Computed values

At the LAK level, Ge3SiO8 (C2/m) shows a volume of 9.0 Å³ per atom.
According to DFT-PBEsol, LaVO3 (Pm-3m) (remark: not the ground state) has a volume of 11.3 Å³ per atom. In the lab, it shows a volume of 11.96 Å³/atom (diffraction).
According to DFT-PBE, FeNiB2 (Pmn21) (-0.75% uniaxial strain along [100]) has a volume of 7.9 Å³ per atom.
According to PET-MAD-S 1.6 (machine-learned potential), InY3Al2N6 (Cm) has a volume of 14.6 Å³ per atom.
According to PBEsol+D3, BPS4 (I222) (+1.2% biaxial strain in the (001) plane) has a volume of 20.4 Å³ per atom. When unstrained BPS4 (I222) is measured, the volume is 22.15 Å³/atom (diffraction).
At the MACE-MPA-0 (machine-learned potential) level, Fe2CoPd3Ni2 (Pmmm) (+3% biaxial strain in the (100) plane) shows a volume of 13.4 Å³ per atom.
According to PBE+D3(BJ), NbSnPtS6 (Cm) (-2.4% biaxial strain in the (010) plane) has a volume of 19.1 Å³ per atom.
According to RPBE, w-BN (P63mc) has a volume of 6.0 Å³ per atom. In the lab, BN (F-43m) shows a volume of 5.91 Å³/atom (diffraction).
According to DFT-PBEsol, TaNb3 (Fm-3m) (+2% biaxial strain in the (001) plane) has a volume of 17.8 Å³ per atom.
According to DFT-PBE, 3C-Ag has a volume of 17.9 Å³ per atom. Experiment gives it a volume of 16.87 Å³/atom (diffraction).
According to DFT-PBE, Ni3AuIn2 (I4mm) has a volume of 16.5 Å³ per atom.
At the optB88-vdW level, PbZrS3 (R3m) shows a volume of 25.5 Å³ per atom. Experiment gives PbZrS3 (Pnma) a volume of 23.63 Å³/atom (diffraction).
At the DFT-PBEsol level, cubic KSnI3 shows a volume of 45.5 Å³ per atom.
At the RPBE level, CuScCl4 (Cmmm) (at 6 GPa) shows a volume of 21.3 Å³ per atom.
At the MACE-MPA-0 (machine-learned potential) level, In3P2As (P3m1) shows a volume of 27.6 Å³ per atom.
According to CHGNet 0.3.0 (machine-learned potential), orthorhombic TiNiSi (Pnma) has a volume of 13.3 Å³ per atom. When TiNiSi (Pnma) is measured, the volume is 13.19 Å³/atom (diffraction).
According to rSCAN, ZrTi2NbSi8 (Pmm2) has a volume of 15.0 Å³ per atom.
According to PBE+D3, zinc-blende GaP has a volume of 20.5 Å³ per atom. In experiments on it, the volume is 20.24 Å³/atom (diffraction).
According to PET-MAD-S 1.6+D3(BJ) (machine-learned potential), MgO (Fm-3m) has a volume of 9.1 Å³ per atom. When it is measured, the volume is 9.34 Å³/atom (296 K, diffraction).
According to PET-MAD-S 1.6 (machine-learned potential), TaW2Mo3C6 (P3m1) (-0.75% biaxial strain in the (0001) plane) has a volume of 10.5 Å³ per atom.
At the DFT-PBE level, Sc3Ga2N5 (R-3m) shows a volume of 10.8 Å³ per atom.
At the revPBE level, CdHgSe2 (P-4m2) (-1% biaxial strain in the (001) plane) shows a volume of 31.3 Å³ per atom.
At the PBE+D3 level, In2GaAlO6 (R3) (at 6 GPa) shows a volume of 10.8 Å³ per atom.
According to DFT-PBEsol, rock-salt VC (Fm-3m) has a volume of 8.7 Å³ per atom. When VC (Fm-3m) is measured, the volume is 9.14 Å³/atom (diffraction).
According to DFT-PBEsol, PbBe4SSe4 (Imm2) has a volume of 19.4 Å³ per atom.
According to PET-OMat-S (machine-learned potential), K4CuAlF8 (C2/m) (-3% biaxial strain in the (001) plane) has a volume of 15.9 Å³ per atom.
At the PBE+U level, NiGaAlO4 (Imma) shows a volume of 10.2 Å³ per atom.
According to rev-vdW-DF2, NbTiN2 (P4/mmm) (-1% biaxial strain in the (100) plane) has a volume of 10.1 Å³ per atom.
According to DFT-r2SCAN, zinc-blende FeN (F-43m) (+1.5% biaxial strain in the (001) plane) has a volume of 9.4 Å³ per atom. Experiment gives unstrained FeN (F-43m) a volume of 9.99 Å³/atom (diffraction).
At the PET-OMat-S (machine-learned potential) level, Sn2Ge3 (R-3m) (+1.6% biaxial strain in the (0001) plane) shows a volume of 29.6 Å³ per atom.
At the DFT-PBE level, Ni5Ga3 (Cmmm) (+1% uniaxial strain along [100]) shows a volume of 12.0 Å³ per atom. When unstrained Ni5Ga3 (Cmmm) is measured, the volume is 11.92 Å³/atom (diffraction).
According to DFT-PBE, ZrGeSi2O8 (P2/m) has a volume of 9.7 Å³ per atom.